Calculated properties

| Compound | Space group | System | Theory | Remark | net magnetization [μB per atom] | observed |
|---|---|---|---|---|---|---|
| Ni3Sn-type Ni3In | - | pressure: 4 GPa | r2SCAN+rVV10 | - | 0.21 | - |
| manganese iron indium oxide (Mn6FeInO2) | #225 | under biaxial strain of -3.6% in the (001) plane, other dimensions fixed | r²SCAN | - | 2.37 | - |
| CuAl2O4 spinel | - | - | GGA-PBEsol | - | 0.14 | - |
| Mn2CoSn | F-43m | - | OFR2 | - | 1.90 | saturation moment per atom 0.745 μB (polycrystal, 5 K, SQUID) |
| MnAs2Se2 | P-3m1 | - | HSE | - | 0.66 | - |
| intermetallic Ni7Pd9 | #139 | - | HSE | doubtful: a reported test of magnetic order or of stability may not show what is said of it | 0.15 | - |
| MnAu6Ag2 | C2/m | -2.4% biaxial strain in the (100) plane | r²SCAN | - | 0.49 | - |
| cubic perovskite SrFeO3 | #221 | biaxially strained by -1% in the (111) plane | HSE | - | 0.80 | unstrained SrFeO3 (Pm-3m): saturation moment per atom 0.7 μB (in a saturating field, 4 K, pulsed-field magnetization along [111]) |
| manganese germanide (MnGe) | #191 | ferromagnetic | MVS | - | 1.17 | MnGe (cubic B20 (FeSi type), P213): saturation moment per atom 1 μB (ceramic, high-field magnetisation) |
| intermetallic Fe4Ir | #87 | - | r²SCAN | - | 2.34 | - |
| intermetallic NiAg | #51 | magnetic moments reversed on every other (100) plane | GGA-PBEsol | doubtful | 0.13 | - |
| intermetallic La2Ni3MnGa4 | #115 | - | GGA-PBEsol | - | 0.22 | - |